DFT results

| formula | space group | experiment | method | result |
|---|---|---|---|---|
| NiPS3 | #12 | a = 5.811, b = 10.089, c = 6.628 Å (monoclinic layered, on the paper's own axes) | r²SCAN | lattice constant c 6.901 Å; cell angle β 106.73 degrees |
| chalcopyrite CdGeP2 | #122 | a = 5.741, c = 10.775 Å (chalcopyrite, 298 K) | GGA-PBEsol | lattice constant c 10.836 Å |
| Na2Ti2Sb2O | #139 | a = 4.144, c = 16.561 Å (anti-K2NiF4 type) | r²SCAN | lattice constant c 16.461 Å |
| 211 MAX phase V2AlC | - | a = 2.91, c = 13.1 Å (MAX phase, single crystal) | r²SCAN | lattice constant c 13.113 Å |
| AlB2-type HfB2 | #191 | a = 3.142, c = 3.476 Å (hexagonal) | GGA-PBE | lattice constant c 3.486 Å |
| chalcopyrite CuInS2 | - | c = 11.13 Å (chalcopyrite, 298 K) | r²SCAN | lattice constant c 11.119 Å |
| BaTiSi3O9 | P-6c2 | a = 6.61, c = 9.73 Å | r²SCAN | lattice constant c 9.795 Å |